Simulation summary

Silicon at the aluminum position (SiAl) (site 5 of 8) in Al2AsP (P3m1) (1-in-32 replacement) was studied in r2SCAN, where its a-axis lattice constant equals 3.939 angstrom, its lattice constant c equals 25.77 angstrom, its average bond length at the dopant site (4 nearest neighbors) equals 2.363 angstrom and its ΔV_atom/V_atom equals -0.252 %.

Within r2SCAN, Ga4Rh3 (R-3m) is found to have an a-axis lattice constant of 4.204 angstrom and a lattice constant c of 20.30 angstrom.

Within HSE06, BaHMgP (P3m1) is found to have an a-axis lattice constant of 4.406 angstrom, a lattice constant c of 5.016 angstrom, a volumetric mass density of 3.813 g/cc, an avg. NN distance r_NN of 2.255 angstrom and an average nearest-neighbor distance around P (CN = 3) of 2.569 angstrom.

Ti4InBiN2 (P-6m2) was studied in r2SCAN, where its a-axis lattice constant equals 3.212 angstrom and its lattice constant c equals 13.44 angstrom.

Within r2SCAN, ZnAs2 (P21/c) is found to have an a-axis lattice constant of 9.259 angstrom, a lattice parameter b of 7.698 angstrom, a lattice constant c of 8.023 angstrom and a lattice angle β of the conventional cell of 102.5 °. When it is measured, a = 9.287, b = 7.691, c = 8.01 Å (X-ray diffraction, on the paper's own axes).

Within r2SCAN, Ga2MoTa2 (P4/mbm) is found to have an a-axis lattice constant of 6.727 angstrom, a lattice constant c of 3.532 angstrom, a volumetric mass density of 12.41 g/cc, an avg. NN distance r_NN of 2.535 angstrom and an average nearest-neighbor distance around Ga (CN = 9) of 2.637 angstrom.

Within r2SCAN, scandium at the tantalum position (ScTa) (7-fold site) in B4Ta3 (Immm) (1-in-15 replacement) is found to have an a-axis lattice constant of 3.129 angstrom, a lattice parameter b of 3.300 angstrom, a lattice constant c of 14.03 angstrom, an average bond length at the dopant site (7 nearest neighbors) of 2.420 angstrom and a ΔV_atom/V_atom of 0.440 %.

Pb4SSnTe4 (C2/m) was studied in r2SCAN, where its a-axis lattice constant equals 7.826 angstrom, its lattice parameter b equals 4.519 angstrom and its lattice constant c equals 18.61 angstrom.